Computed values

We ran PET-OMAD-S (machine-learned potential) on Ca2Ir4ZnSn3 (P-4m2, No. 115) (remark: without LO-TO splitting) and found that its ω_max(Γ) is 235 1/cm.
We ran PET-MAD-S 1.6 (machine-learned potential) on Pb3SSe2 (P-3m1, No. 164) (remark: without LO-TO splitting) and found that its ω_max(Γ) is 196 1/cm.
We ran MACE-MPA-0 (machine-learned potential) on MoWPt6Ge8 (R3, No. 146) (remark: without LO-TO splitting) and found that its ω_max(Γ) is 199 1/cm.
We ran PET-OMAD-S (machine-learned potential) on In7P2AsSb4 (R3m, No. 160) (remark: without LO-TO splitting) and found that its ω_max(Γ) is 297 1/cm.
We ran PET-OMat-S (machine-learned potential) on Fe4CoNi3 (P4/mmm) (remark: without LO-TO splitting) and found that its ω_max(Γ) is 287 1/cm.
We ran PBEsol on YCo2B2 (Fddd, No. 70) (remark: without LO-TO splitting) and found that its ω_max(Γ) is 778 1/cm.
When Mg2Pt5P2 (P4/mmm, No. 123) is calculated with PBEsol (remark: without LO-TO splitting), the ω_max(Γ) is 517 1/cm.
When C14H4S12 (P-1) is calculated with CHGNet 0.3.0+D3(BJ) (machine-learned potential) (remark: doubtful: it relaxed to a cell whose proportions differ from the given one's by over 8%; without LO-TO splitting), the ω_max(Γ) is 3253 1/cm.
When Sn3Si4C5 (P3m1, No. 156) is calculated with MACE-MPA-0 (machine-learned potential) (remark: without LO-TO splitting), the ω_max(Γ) is 949 1/cm.
We ran PET-OMat-S (machine-learned potential) on YbSbO4 (I41/amd) (remark: without LO-TO splitting) and found that its ω_max(Γ) is 797 1/cm. As measured, YbSbO4 (monoclinic, alpha-PrSbO4 type, P21/c) has a highest zone-centre phonon of 746 cm⁻¹ (powder, Raman spectroscopy).
When C4H4As8 (P21/c, No. 14) is calculated with SevenNet-l3i5+D3(BJ) (machine-learned potential) (remark: doubtful: it relaxed to a cell whose proportions differ from the given one's by over 8%; without LO-TO splitting), the ω_max(Γ) is 3085 1/cm.
When TiPd4Ge3 (I4/mmm, No. 139) is calculated with PBEsol (remark: without LO-TO splitting), the ω_max(Γ) is 229 1/cm.
When WRu3IrSi5 (P4mm, No. 99) is calculated with MACE-MPA-0 (machine-learned potential) (remark: without LO-TO splitting), the ω_max(Γ) is 384 1/cm.
We ran HSE06 on ZrCu4Mg (F-43m, No. 216) (remark: without LO-TO splitting) and found that its ω_max(Γ) is 292 1/cm.
We ran SevenNet-0 (machine-learned potential) on Sm2Ir3PdSi4 (P-4m2, No. 115) (remark: without LO-TO splitting) and found that its ω_max(Γ) is 380 1/cm.
When Al5As4P (I-4) is calculated with PET-OMAD-S (machine-learned potential) (remark: without LO-TO splitting), the ω_max(Γ) is 402 1/cm.
When Ga6P4SbAs (C222, No. 21) is calculated with PET-OMAD-S (machine-learned potential) (remark: without LO-TO splitting), the ω_max(Γ) is 350 1/cm.
When Ca2Ir2In (Immm, No. 71) is calculated with PET-OMAD-S (machine-learned potential) (remark: without LO-TO splitting), the ω_max(Γ) is 213 1/cm.
We ran PET-OMat-S (machine-learned potential) on Cr3Al4Ga4 (Cm, No. 8) (remark: without LO-TO splitting) and found that its ω_max(Γ) is 370 1/cm.
We ran PET-OMat-S (machine-learned potential) on Pb2YFe3O8 (P4/mmm) (remark: without LO-TO splitting) and found that its ω_max(Γ) is 650 1/cm.
We ran PBEsol on Ru2CoPt4Al (P4/mmm, No. 123) (remark: not the ground state; without LO-TO splitting) and found that its ω_max(Γ) is 273 1/cm.
When Fe2CoPd (P-6m2, No. 187) is calculated with EAM (force field) (remark: without LO-TO splitting), the ω_max(Γ) is 274 1/cm.
We ran PBEsol on hcp Ni (P63/mmc) (-3% biaxial strain in the (10-10) plane) (remark: without LO-TO splitting) and found that its ω_max(Γ) is 340 1/cm.
We ran SevenNet-l3i5 (machine-learned potential) on CrGa12 (Im-3, No. 204) (remark: without LO-TO splitting) and found that its ω_max(Γ) is 132 1/cm.